Computed values

orthorhombic Pb$_{2}$HfSnS$_{6}$ (Pmm2) by GLLB-SC (remark: doubtful) => hole mass (harmonic mean over directions) 0.612 m_e
orthorhombic Hf$_{3}$NbO$_{8}$ (Cmmm) by GGA-PBE (remark: doubtful) => density of states within about 0.4 eV of the Fermi level 0.337 states/eV per atom
WMoTe4 (P-6m2), +3% biaxial strain in the (0001) plane, other dimensions held by SCAN => electron effective mass 0.70 m_e
tetragonal Li$_{2}$ZnOSe (P4/mmm), -1.2% uniaxial deformation along [100] by GGA-PBE => energy relative to the unstrained cell 0.666 meV/atom, uniaxial stress, positive in tension -1.251 GPa
orthorhombic YSc$_{2}$In$_{2}$N$_{5}$ (Imm2), +0.8% (001) biaxial strain by GGA-PBEsol => longest distance from In to its first shell of neighbours 2.391 Å, strain normal to the (001) plane -0.468 %
orthorhombic Ti$_{3}$Al$_{5}$ (Pmmm) by r2SCAN meta-GGA => volume 15.8 Å³/atom
orthorhombic InGaNSb (Pmm2) by PET-OMAD-S (machine-learned potential) (remark: without LO-TO splitting) => highest zone-center phonon 552 cm-1
tetragonal BaNi$_{2}$P$_{2}$ (I4/mmm), +2% (001) biaxial strain by GGA-PBE => lattice constant a 4.033 Å, lattice constant c 11.71 Å, density 5.523 g/cm³, mean distance to the nearest neighbour 2.498 Å, shortest distance from Ba to its first shell of neighbours 3.422 Å, strain normal to the (001) plane -2.135 % [observed: unstrained BaNi2P2 (I4/mmm): a = 3.947, c = 11.82 Å]
TiWSn4 (Fdd2), +1.5% biaxial strain in the (001) plane by PET-MAD-S 1.6 (machine-learned potential) => volume 21.6 Å³/atom
trigonal Li$_{2}$ZrF$_{6}$, -1% (0001) biaxial strain by GGA-PBEsol (remark: without LO-TO splitting) => highest zone-center phonon 574 cm-1
rhombohedral Zn$_{2}$SeTe (R3m) by DFT-LDA (remark: without LO-TO splitting) => highest zone-center phonon 231 cm-1
rhombohedral TiS (R$\bar{3}$m), in the MnS lattice by GGA-PBEsol => density of states within about 0.4 eV of the Fermi level 1.081 states/eV per atom, highest zone-centre vibration of the computed cell 314.5 cm⁻¹
orthorhombic Al$_{4}$P$_{3}$As (Pmm2) by DFT-LDA => static dielectric constant 10.7
tetragonal Li$_{2}$NbSe$_{2}$ (P$\bar{4}$m2) by GGA-PBEsol (remark: doubtful: the cell is unstable against strain in DFT) => elastic constant C11 -1252 GPa, elastic constant C12 1328 GPa, elastic constant C13 24.90 GPa, elastic constant C33 44.19 GPa, elastic constant C44 -6.30 GPa
hexagonal WSnS$_{4}$ (P$\bar{6}$m2), in the WReS$_{4}$ lattice by rev-vdW-DF2 => density of states within about 0.2 eV of the Fermi level 0.166 states/eV per atom
GeCSi10 (Cm), +3.38% shear strain between [010] and [001] by r2SCAN meta-GGA => energy relative to the unstrained cell 3.805 meV/atom, shear stress 1.939 GPa